DFT results

We ran LAK on Al₃GeRu₄ (Pmmm) and found that its volume is 13.7 Å³ per atom.
Measurements on unstrained Li2Te (Fm-3m) find a volume of 22.93 Å³/atom (diffraction). We ran LC-ωPBE on antifluorite Li₂Te (-0.5% equibiaxial strain in (001)) and found that its volume is 22.0 Å³ per atom.
When Cd₃Se₃TeZn (Cm) (+0.75% [100] uniaxial strain) is calculated with MACE-MPA-0 (machine-learned potential), the volume is 30.1 Å³ per atom.
When Ba2YPdO6 (Fm-3m) is calculated with r²SCAN, the volume is 14.5 Å³ per atom.
In experiments on SbY (Fm-3m), the volume is 29.28 Å³/atom (diffraction). We ran LDA on rock salt SbY and found that its volume is 27.8 Å³ per atom.
Measurements on F4Ge (I-43m) at ambient pressure find a volume of 16.50 Å³/atom (diffraction). We ran r2SCAN+D3(BJ) on F₄Ge (I-43m) (P = 4 GPa) and found that its volume is 12.7 Å³ per atom.
We ran r²SCAN on CuIrMgSc (F-43m) and found that its volume is 15.8 Å³ per atom.
We ran PET-OMat-S (machine-learned potential) on FeSbZn (P4/nmm) and found that its volume is 16.7 Å³ per atom.
We ran LDA on Ga₂Se₂Te₂Zn (P1) and found that its volume is 26.0 Å³ per atom.
We ran PBEsol on BrCl₅Cs₂Pb (I4mm) and found that its volume is 32.3 Å³ per atom.
Experimentally, CuSb3Zr2 (P-4m2) has a volume of 22.51 Å³/atom (diffraction). When CuSb₃Zr₂ (P-4m2) is calculated with PET-MAD-S 1.6 (machine-learned potential), the volume is 22.3 Å³ per atom.
We ran rVV10 on BaBi₂O₄ (C2/m) (P = 3 GPa) and found that its volume is 18.1 Å³ per atom.
When GaIn₄P₃Sb₂ (R3m) is calculated with BLYP+D3, the volume is 29.9 Å³ per atom.
We ran PBEsol on CuHfMoZr (P4mm) and found that its volume is 17.3 Å³ per atom.
We ran r²SCAN on LaO₆PbSb (P312) (+2% equibiaxial strain in (11-20)) and found that its volume is 15.2 Å³ per atom.
When Mg₄S₂SeTe (I-42m) is calculated with r²SCAN, the volume is 26.0 Å³ per atom.
When CdMgS₆Si₂ (R3) is calculated with mBEEF, the volume is 18.4 Å³ per atom.
We ran mBEEF on Y2ZrN3 (P-3m1) and found that its volume is 13.6 Å³ per atom.
When InTi (P2₁/m) is calculated with rMS-RPBEl, the volume is 19.3 Å³ per atom.
When CGaNb₂ MAX phase (P6₃/mmc) is calculated with mBEEF, the volume is 14.2 Å³ per atom.
When As₃Cd₃HgPSb₄ (R3m) is calculated with HSE06, the volume is 25.1 Å³ per atom.
We ran SevenNet-0 (machine-learned potential) on La2AsS (P4/mmm) and found that its volume is 27.4 Å³ per atom.
We ran r²SCAN on CuAu-type In₀.₅Ga₀.₅P and found that its volume is 22.9 Å³ per atom.
When BaHgAsH (P4/nmm) (-1.5% biaxial strain in the (001) plane) is calculated with HSE03, the volume is 22.9 Å³ per atom.
We ran LDA on ordered Hf₀.₅Zr₀.₅B₂ (Pmmm) and found that its volume is 9.7 Å³ per atom.
When Br₆K₂LaRb (R3) (-0.5% equibiaxial strain in (0001)) is calculated with N12, the volume is 42.1 Å³ per atom.
We ran AM05 on BaGe₂RhSn (I4mm) and found that its volume is 22.4 Å³ per atom.
We ran TPSS on Rh6SnSb (Fm-3m) and found that its volume is 15.1 Å³ per atom.
We ran r²SCAN on BrCl₅LuRb₃ (P1) and found that its volume is 35.1 Å³ per atom.
We ran PBEsol on Cd₂Pb₂SSe₃ (Pm) and found that its volume is 24.5 Å³ per atom.
When Rb2NaRhBr6 (P-3m1) is calculated with optB88-vdW, the volume is 32.1 Å³ per atom.
When InGa2PSb2 (P3m1) is calculated with PBEsol, the volume is 27.5 Å³ per atom.